DFT results

CsGdSeS in P2/m (1 + 1 superlattice) was studied in DFT (PBEsol), where its density ρ equals 5.495 g/cm3, its average nearest-neighbor distance equals 2.975 Å, its lattice parameter a equals 7.200 Å, its b-axis length equals 4.158 Å, its c lattice constant equals 8.448 Å and its ∠(a, c) of the conventional cell equals 106.5 °.
zircon-type LuVO4 was studied in DFT (r2SCAN), where its density ρ equals 6.248 g/cm3, its average nearest-neighbor distance equals 1.800 Å, its lattice parameter a equals 7.033 Å, its c lattice constant equals 6.230 Å and its average distance d_avg from Lu to the 8 nearest atoms equals 2.331 Å. Measurements on it find a density of 6.23 g/cm³ (zircon type) and a = 7.023, c = 6.231 Å (powder XRD at ambient conditions).